According to r2SCAN+rVV10, Y5Mn2Te2 [Cmcm] has a slope of ln(magnetic moment) vs. ln(volume) of 0.70 and a bulk modulus (K) of 59.8 GPa.
At the r2SCAN level, VPd3 [Pm-3m] shows a V_zz at the V nucleus of 0.00 ×10²¹ V/m².
According to r2SCAN, La2Zn5Si3 [P4mm] has a 400–700 nm absorption cross section per volume of a sphere in water in the small-particle limit of 12 μm²/μm³ and a 700–1350 nm absorption cross section per volume of a sphere in water in the small-particle limit of 4.8 μm²/μm³.
According to r2SCAN+U+rVV10, C6H10CoN2O8 [C2/c] has a modulus of rigidity of 10.1 GPa, a modulus of elasticity of 27.4 GPa, a Poisson's coefficient ν of 0.36, a mass density of 2.00 g/cm³, a bulk modulus (K) of 29.9 GPa and an elastic anisotropy (universal index) of 6.8.
According to r2SCAN, NbFe2Ni8 [C2/m] has a volume of 11 Å³ per atom.
At the r2SCAN level, Sr2Cu6Zn3 [R-3c] shows a real part of the relative permittivity at 633 nm of -12 and a dielectric loss factor ε″ at 633 nm wavelength of 16.
At the r2SCAN level, Dy3Si2O6Cl5 [C2/m] shows an elastic stiffness constant C11 of 144 GPa, an elastic stiffness constant C12 of 25.1 GPa, an elastic stiffness constant C13 of 55.4 GPa, an elastic stiffness constant C22 of 111 GPa, an elastic stiffness constant C23 of 12.2 GPa and an elastic stiffness constant C33 of 124 GPa.
At the r2SCAN level, SrIr2 [Fd-3m] shows a slope of ln(magnetic moment) vs. ln(volume) of 2.99 and a bulk modulus (K) of 160 GPa. When it is measured, the bulk modulus is 148.7 GPa (cubic Laves phase C15 (MgCu2 type)).